Computed values

Formula, Symmetry, System, measured, Theory, Remark, Result
monoclinic strontium titanium vanadium oxide SrTiVO5, "C2/c, monoclinic", "La_Sr, on 1 of 4 sublattice sites", -, r²SCAN, -, average DOS within approximately ±0.4 eV of the Fermi level 0.215 states/eV per atom; spin polarization ratio near the Fermi energy 90.29 %; total spin moment ms of the cell 5 μB; maximum local spin moment 0.867 μB
tetragonal intermetallic Pt4GaSn, "P4/mmm, tetragonal", "neutral Pt_Sn, supercell size: 24 atoms", -, SCAN+rVV10, -, average DOS within approximately ±0.4 eV of the Fermi level 0.482 states/eV per atom
monoclinic yttrium aluminum selenide Y4AlSe2, "P2_1/m, monoclinic", -, -, LDA, -, average DOS within approximately ±0.4 eV of the Fermi level 0.703 states/eV per atom
tetragonal zirconium platinum silicide ZrPt2Si2, "P4/nmm, tetragonal", "neutral Zr_Pt (5-fold site), supercell size: 40 atoms", -, GGA-PBEsol, -, average DOS within approximately ±0.4 eV of the Fermi level 0.471 states/eV per atom
L10 AuCu, "P4/mmm, tetragonal", "Be_Cu, on 1 of 16 sublattice sites", -, r2SCAN+SOC, -, average DOS within approximately ±0.4 eV of the Fermi level 0.286 states/eV per atom
W3SnS7Se, P3m1, "As substituting for S (site 7 of 7), 1 in 21", -, GFN1-xTB (tight binding), doubtful: it relaxed to a cell whose proportions differ from the given one's by over 8%, average DOS within approximately ±0.4 eV of the Fermi level 0.181 states/eV per atom
A15 Nb3Pt, Pm-3n, "Zr substituting for Pt, 1 in 8", -, r²SCAN, -, average DOS within approximately ±0.4 eV of the Fermi level 0.965 states/eV per atom
rhombohedral intermetallic MnRuIrGa, "R3m, rhombohedral", "neutral Ir_Ga, supercell size: 32 atoms", -, GGA-PBEsol, -, average DOS within approximately ±0.4 eV of the Fermi level 0.662 states/eV per atom; spin polarization ratio near the Fermi energy -4.98 %; total spin moment ms of the cell 0.244 μB; maximum local spin moment 3.003 μB
Ti4Cu3Ag3, Amm2, -, -, LDA, not the ground state, average DOS within approximately ±0.4 eV of the Fermi level 1.056 states/eV per atom; spin polarization ratio near the Fermi energy 0.89 %; maximum local spin moment 0.167 μB
W2MoN3, P-6m2, -, -, WC, -, average DOS within approximately ±0.4 eV of the Fermi level 0.526 states/eV per atom
Co5Ag2Cu, P3m1, -, -, HSE06, -, average DOS within approximately ±0.4 eV of the Fermi level 0.278 states/eV per atom; spin polarization ratio near the Fermi energy -22.54 %; maximum local spin moment 2.187 μB
orthorhombic hafnium nickel germanide Hf3NiGe2, "Pnma, orthorhombic", -, -, r2SCAN+rVV10, -, average DOS within approximately ±0.4 eV of the Fermi level 0.530 states/eV per atom
MnN, I4/mmm, "S substituting for N, 1 in 16", -, r²SCAN, -, average DOS within approximately ±0.4 eV of the Fermi level 0.302 states/eV per atom; total spin moment ms of the cell 0.008 μB; maximum local spin moment 3.578 μB
Pd3Cu3In2, Pmmm, "Cd substituting for Pd (site 2 of 3), 1 in 12", -, GGA-PBEsol, -, average DOS within approximately ±0.4 eV of the Fermi level 0.348 states/eV per atom
tetragonal Hf2Zr2MoWIr2, "P-4m2, tetragonal", -, -, r2SCAN+SOC, -, average DOS within approximately ±0.4 eV of the Fermi level 0.749 states/eV per atom; excess enthalpy over a mechanical mixture of F-43m HfZrMoIr and F-43m HfZrWIr 0.679 meV per atom
CuAgP2Se2, Pmc21, -, -, r²SCAN, -, average DOS within approximately ±0.4 eV of the Fermi level 0.154 states/eV per atom; excess enthalpy over a mechanical mixture of Pnma CuPSe and Pnma AgPSe 20.26 meV per atom
monoclinic rhodium nickel germanide RhNiGe4, "C2/m, monoclinic", -, -, r²SCAN, -, average DOS within approximately ±0.4 eV of the Fermi level 0.350 states/eV per atom
LaIrGe2Si, I4mm, -, -, MVS, -, average DOS within approximately ±0.4 eV of the Fermi level 0.281 states/eV per atom
Fe2Pd3Ni3, Pmmm, "Pt substituting for Ni (site 2 of 3), 1 in 12", -, GGA-PBEsol, -, average DOS within approximately ±0.4 eV of the Fermi level 0.932 states/eV per atom; spin polarization ratio near the Fermi energy -60.24 %; total spin moment ms of the cell 36.89 μB; maximum local spin moment 3.143 μB
monoclinic intermetallic Cr3Rh4, "C2/m, monoclinic", "Mn_Cr (next to 5 Cr and 7 Rh), x_Mn = 8.33%", -, r²SCAN, doubtful, average DOS within approximately ±0.4 eV of the Fermi level 0.920 states/eV per atom; spin polarization ratio near the Fermi energy 20.81 %; total spin moment ms of the cell 9.237 μB; maximum local spin moment 3.763 μB
tetragonal calcium nickel antimonide CaNi4Sb2, "P4_2/mnm, tetragonal", -, -, r2SCAN-L, -, average DOS within approximately ±0.4 eV of the Fermi level 0.887 states/eV per atom
cubic La6In2NO, "Fm-3m, cubic", -, -, GGA-PBEsol, -, average DOS within approximately ±0.4 eV of the Fermi level 0.580 states/eV per atom
CaAgAl6, P4/mmm, "neutral Ca vacancy, 32-atom cell", -, HSE06, -, average DOS within approximately ±0.4 eV of the Fermi level 0.246 states/eV per atom
hexagonal intermetallic Ca2Cu3Ga, "P6_3/mmc, hexagonal", -, -, GGA-PBEsol, -, average DOS within approximately ±0.4 eV of the Fermi level 0.464 states/eV per atom; GH 35.30 GPa; Hill Young's modulus EH 91.04 GPa; C11 120.0 GPa; C12 48.65 GPa; C13 45.23 GPa
trigonal tin silicide SnSi15, "P3m1, trigonal", "neutral V_Si (site 2 of 15), supercell size: 64 atoms", -, MS-PBEl, -, average DOS within approximately ±0.4 eV of the Fermi level 0.083 states/eV per atom
A15 Ti3Ir, -, "Zn_Ti, x_Zn = 4.17%", -, r²SCAN, -, average DOS within approximately ±0.4 eV of the Fermi level 1.156 states/eV per atom
trigonal intermetallic Au2Ag7, "P-31m, trigonal", -, -, r²SCAN, doubtful, average DOS within approximately ±0.4 eV of the Fermi level 0.279 states/eV per atom
L21 TaCo2Al, -, -, ordered moment = 0.75 μB (for Co), r²SCAN, -, average DOS within approximately ±0.4 eV of the Fermi level 0.209 states/eV per atom; spin polarization ratio near the Fermi energy 97.53 %; maximum local spin moment 1.171 μB
FeAl3Si2, Pbcn, "As substituting for Si, 1 in 8", -, r²SCAN, -, average DOS within approximately ±0.4 eV of the Fermi level 0.227 states/eV per atom
cubic intermetallic TaW2Mo, "F-43m, cubic", "neutral Mo_W (next to 4 Mo and 4 W), supercell size: 32 atoms", -, HSE12s, -, average DOS within approximately ±0.4 eV of the Fermi level 0.386 states/eV per atom
monoclinic intermetallic MoAl4, "Cm, monoclinic", -, -, optPBE-vdW, -, average DOS within approximately ±0.4 eV of the Fermi level 0.358 states/eV per atom
rhombohedral GaAl3PSb3, "R3m, rhombohedral", "neutral P_Al (site 2 of 3), supercell size: 32 atoms", -, optB88-vdW, -, average DOS within approximately ±0.4 eV of the Fermi level 0.104 states/eV per atom